## Cu3Sb4Sm3 [I-43d, No. 220]
DFT-r2SCAN results
Bader partial charge averaged over Sm sites: 1.57 e
Bader partial charge averaged over Cu sites: -0.42 e
Bader partial charge averaged over Sb sites: -0.86 e

## GdInO3 [Pnma]
DFT-r2SCAN results
Néel point: 3.0 K
MFA critical temperature Tc: 4.1 K
Curie–Weiss θ: -3.4 K
magnon bandwidth W: 0.32 meV
spin-wave velocity vsw (maximum): 0.11 km/s
experiment: GdInO3 (P63cm): Néel temperature = 2.1 K (roughly, from the magnetisation), Curie-Weiss temperature = -7.41 K (from a Curie–Weiss fit, on a powder)

## Co6GeLa12 [Im-3, No. 204]
DFT-r2SCAN results
d ln μ/d ln V of the magnetic moment μ: 3.26
hydrostatic bulk modulus: 38.2 GPa

## BaNi2Ga [R-3m]
DFT-r2SCAN results
occupation n_4p per Ga atom: 2.9
band center ε_4p − EF of occupied Ga states: -2.75 eV

## Hg3I3P [Pm, No. 6]
r2SCAN+rVV10 results
occupation n_5d per Hg atom: 9.9
Hg 5d-band center vs. VBM (occupied states): -6.37 eV
occupation n_3p per P atom: 4.1
P 3p-band center vs. VBM (occupied states): -2.65 eV
occupation n_5p per I atom: 5.5
I 5p-band center vs. VBM (occupied states): -1.60 eV

## A-site-ordered perovskite Cu3EuMn4O12
DFT-HSE06 results
computed spin-resolved band gap (one channel): 2.47 eV

## HfRu2V [Fm-3m, No. 225]
DFT-r2SCAN results
net magnetization: 0.00 μB/atom

## ScZrFeSi2 [C2/m]
DFT-r2SCAN results
Bader partial charge averaged over Sc sites: 1.53 e
Bader partial charge averaged over Zr sites: 1.35 e
Bader partial charge averaged over Fe sites: -0.48 e
Bader partial charge averaged over Si sites: -1.20 e

## antifluorite magnesium stannide
DFT-r2SCAN results
me*: 0.24 m_0
experiment: electron mass = 0.37 m_e (antifluorite, density-of-states)

## Ag7InSr2 [P-4m2, No. 115]
DFT-r2SCAN results
dNN(Ag–Ag): 2.71 angstrom
minimum Ag–In interatomic distance: 2.82 angstrom
minimum Sr–Ag interatomic distance: 3.35 angstrom

## F8H2LiPd [P-1, No. 2]
r2SCAN+rVV10 results
computed energy band gap: 0.20 eV

## CaMgPt4 [F-43m, No. 216]
DFT-r2SCAN results
dNN(Pt–Pt): 2.66 angstrom
minimum Ca–Pt interatomic distance: 3.13 angstrom
minimum Mg–Pt interatomic distance: 3.13 angstrom